Computed values

CoFe [R-3m, no. 166]
functional: DFT-PBEsol
net magnetization: 0.0 μ_B/atom
experiment: CoFe (phase not stated): saturation moment per atom 2.4 μB (293 K)

ordered Al0.5Ga0.5As [F-43m, no. 216]
functional: DFT (r2SCAN)
remark: doubtful: it includes the strain energy of another functional's geometry
formation energy from the elements: -0.5 eV/atom

Ta3V8W [R3m, no. 160]
functional: LAK
average DOS within approximately ±0.4 eV of the Fermi level: 0.725 states/eV per atom

CdBe3Te4 [Cm, no. 8]
functional: LAK
average electron effective mass: 0.47 m₀

ordered Hf0.25Ti0.75O2 [Cm, no. 8], at 20 GPa
functional: DFT-PBE
a: 12.29 Å
cell length b: 3.672 Å
c: 8.186 Å
density: 5.526 g/cm^3
avg. NN distance r_NN: 1.823 Å
minimum first-shell coordination distance d_min of Hf: 1.894 Å

RuCoSi4 [R-3m]
functional: DFT (LDA)
average DOS within approximately ±0.2 eV of the Fermi level: 0.328 states/eV per atom

Cd2Sn2GeO8 [C2/m, no. 12]
functional: TPSS
formation energy from the elements: -1.5 eV/atom

GaSbO4 [P3121]
functional: MACE-MPA-0 (machine-learned potential)
elastic stiffness coefficient c44: 15.23 GPa
Poisson's ratio (Hill): 0.287
polycrystalline longitudinal sound velocity: 3.061 km s⁻¹
transverse wave speed c_T in a polycrystalline solid: 1.673 km s⁻¹
Debye temperature from elastic constants: 220.0 K

ScBO3 (scandium borate) [R-3c, no. 167], on the lattice of AlBO3
functional: DFT-PBE
calculated smallest valence-to-conduction band gap at the same k-point: 4.975 eV

rutile niobium dioxide
functional: vdW-DF2
average DOS within approximately ±0.2 eV of the Fermi level: 0.618 states/eV per atom

VMoP2 [P-6m2, no. 187]
functional: DFT-PBEsol
average DOS within approximately ±0.2 eV of the Fermi level: 0.786 states/eV per atom

PX-phase lead titanate, +2.25% biaxial strain in the (001) plane
functional: DFT-PBEsol
a: 12.66 Å
c: 3.736 Å
density: 6.724 g/cm^3
avg. NN distance r_NN: 1.917 Å
minimum first-shell coordination distance d_min of Ti: 1.777 Å
first-shell Ti bond distance (max.): 1.938 Å
experiment: unstrained PbTiO3 (perovskite, P4mm): density 8.014 g/cm³ (from unit-cell volume); unstrained PbTiO3 (I4/m): a = 12.385, c = 3.82 Å (293 K, diffraction)

TaNb2C3 [Immm], -2.25% uniaxial strain along [001]
functional: DFT (LDA)
average DOS within approximately ±0.2 eV of the Fermi level: 0.340 states/eV per atom

paraelectric antimony sulfoiodide [Pnma, no. 62], -1.2% uniaxial strain along [010]
functional: DFT (LDA)
m_h* (harmonic average over directions): 0.456 m₀
strain energy per atom: 0.710 meV atom⁻¹
uniaxial normal stress (compression negative): -0.678 GPa

Ti2MnOs [Fm-3m, no. 225], at 1.5 GPa
functional: SCAN
atomic volume: 14 Å³ per atom

YSc3AlN5 [Cm, no. 8]
functional: MS2
atomic volume: 12 Å³ per atom

Zr2Si3O10 [C2, no. 5]
functional: DFT-PBE
remark: doubtful: it relaxed to a cell whose proportions differ from the given one's by over 8%
m_h* (harmonic average over directions): 2.906 m₀

Al4NPAs2 [Cm, no. 8]
functional: DFT-PBEsol
remark: without LO-TO splitting
ω_max(Γ): 594 cm⁻¹

CoAu4 [P-1, no. 2]
functional: DFT-PBEsol
net magnetization: 0.0 μ_B/atom

SrSnO3 (strontium stannate) [R-3, no. 148], -2% uniaxial strain along [0001]
functional: DFT-PBEsol
atomic volume: 14 Å³ per atom
experiment: unstrained SrSnO3 (Pnma): volume 13.07 Å³/atom (diffraction)

ordered Cd0.5Hg0.5Se [P-4m2, no. 115], +1% biaxial strain in the (001) plane, other dimensions held
functional: revPBE
strain energy per atom: 1.697 meV atom⁻¹
average in-plane normal stress (+ tensile, − compressive): 0.848 GPa

BaFI [P4/nmm, no. 129], on the lattice of BaFBr
functional: PBE+D3
m_h* (harmonic average over directions): 0.740 m₀

InGaS2 [P-6m2]
functional: PBE0@PBE
calculated electronic band gap: 2.5 eV

HfNb2TaC4 [R3m, no. 160]
functional: optB88-vdW
average DOS within approximately ±0.2 eV of the Fermi level: 0.312 states/eV per atom

FeNiB [Amm2]
functional: MACE-MPA-0 (machine-learned potential)
formation energy from the elements: -0.3 eV/atom

ordered Ga0.5Al0.5N [P3m1, no. 156], P3m1 order with 50% unlike pairs
functional: DFT-PBEsol
energy measured from that of the P3m1 ordering with an unlike-pair fraction of 33%: 1.205 meV atom⁻¹

ordered Sn0.5Si0.5O2 [I-4m2, no. 119]
functional: DFT-PBE
Debye temperature from elastic constants: 537.2 K

InGaAlP3 [Imm2]
functional: HSE06@PBE
calculated smallest valence-to-conduction band gap at the same k-point: 2.315 eV

YTaO4 [P-4m2]
functional: HSE06@PBE
calculated electronic band gap: 4.4 eV
experiment: YTaO4 (P2/c): optical gap 5.1 eV (at an unstated temperature, from absorption and luminescence, on a powder)

NaMgNdHg [F-43m, no. 216]
functional: DFT (r2SCAN)
remark: not the ground state
average DOS within approximately ±0.2 eV of the Fermi level: 1.841 states/eV per atom
Fermi velocity averaged over the Fermi surface: 1.726 10⁵ m/s
spin polarization near E_F: 49.31 %
maximum atom-resolved spin moment: 3.285 Bohr magnetons

ordered Mo0.75W0.25S2 [Pmm2, no. 25], +1.6% biaxial strain in the (010) plane, other dimensions held
functional: GFN1-xTB (tight binding)
remark: doubtful: it relaxed to a cell whose proportions differ from the given one's by over 8%
m_h* (harmonic average over directions): 0.910 m₀
strain energy per atom: 5.583 meV atom⁻¹
average in-plane normal stress (+ tensile, − compressive): 3.076 GPa

Zr2CuSe4 [Fd-3m, no. 227], +0.5% biaxial strain in the (110) plane
functional: PET-OMAD-S (machine-learned potential)
strain energy per atom: 0.290 meV atom⁻¹
average in-plane normal stress (+ tensile, − compressive): 0.459 GPa